With PBE, we obtain for scandium niobate (ScNbO4) [Cmmm, orthorhombic] a lattice constant a of 6.703 Å, a lattice constant b of 6.919 Å, a lattice constant c of 3.134 Å, a density of 4.612 g/cm³, a mean distance to the nearest neighbour of 2.009 Å and a shortest distance from O to its first shell of neighbours of 1.967 Å. With PET-OMat-S (machine-learned potential), we obtain for B2 iron rhodium (-4.5% biaxial strain parallel to (001)) a volume of 13.4 Å³/atom. As measured, unstrained FeRh (Pm-3m) has a volume of 13.41 Å³/atom (diffraction). Calculations on HfVN2 [P4/mmm] with LDA (remark: not the ground state) yield a density of states within about 0.2 eV of the Fermi level of 0.795 states/eV per atom, a mean Fermi velocity of 4.145 10⁵ m/s, a spin polarisation near the Fermi level of 14.45 % and a largest spin moment on one atom of 0.297 μB. Calculations on In3O6Sc [P-3m1, trigonal] (-1.6% [11-20] uniaxial strain) with PBE yield an energy relative to the unstrained cell of 1.373 meV/atom and a uniaxial stress, positive in tension of -1.929 GPa. Calculations on CdSe2Zn [P-4m2, tetragonal] ((001) plane strained biaxially by +3%, remaining dimensions unchanged) with LDA yield an electron effective mass of 0.04 m_e. Calculations on MoS2Se2W [Pm, monoclinic] (+1.5% biaxial strain parallel to (001)) with r²SCAN+D3(BJ) (remark: doubtful) yield an electron effective mass of 0.57 m_e. Calculations on CoNi2Si6 [P-3m1, trigonal] (-0.75% biaxial strain parallel to (0001)) with GFN1-xTB (tight binding) yield an energy relative to the unstrained cell of 0.970 meV/atom and a mean in-plane stress, positive in tension of -1.450 GPa. With PBE, we obtain for LaP2Pd2 [I4/mmm, tetragonal] (remark: without LO-TO splitting) a highest zone-center phonon of 372 cm-1. With GW (G0W0@PBE), we obtain for h-boron nitride ((0001) plane strained biaxially by +1.5%, remaining dimensions unchanged) a computed band gap of 4.73 eV. Measurements on unstrained BN (hexagonal (α-BN), P63/mmc) find a band gap of 6.0 eV (approximate). With TPSS, we obtain for TaNb2AsO10 [Pm] a hole mass (harmonic mean over directions) of 1.685 m_e. With r2SCAN, we obtain for GaHgInTe4 [I-4, tetragonal] an elastic constant C13 of 23.63 GPa, an elastic constant C33 of 41.13 GPa, an elastic constant C44 of 22.17 GPa, a Poisson's ratio (Hill average) of 0.272, a longitudinal speed of sound in a polycrystal of 2.780 km/s and a transverse speed of sound in a polycrystal of 1.556 km/s. Calculations on Br2CsRb [P-3m1, trigonal] with MACE-MPA-0 (machine-learned potential) yield a lowest optical phonon at the zone centre (negative if imaginary) of 41.79 cm⁻¹. With PET-MAD-S 1.6 (machine-learned potential), we obtain for HfPdSiZr [Pm, monoclinic] a lowest optical phonon at the zone centre (negative if imaginary) of 87.50 cm⁻¹. With MS2, we obtain for α-cristobalite silica [P4_12_12, tetragonal] (remark: doubtful: it includes the strain energy of another functional's geometry) a formation energy of -2.69 eV/atom. Experiment gives it a formation enthalpy of -909.5 kJ/mol (α-cristobalite, 298 K). With vdW-DF-C09, we obtain for rhombohedral chromium(III) chloride (-0.75% [11-20] uniaxial strain) a largest spin moment on one atom of 2.821 μB. Measurements on unstrained CrCl3 (R-3) find an ordered moment of 2.86 μB (single crystal, for Cr, 5.5 K, single-crystal neutron diffraction). With r2SCAN, we obtain for AlMg3 [Pm-3m, cubic] a density of states within about 0.2 eV of the Fermi level of 0.379 states/eV per atom and a mean Fermi velocity of 10.29 10⁵ m/s.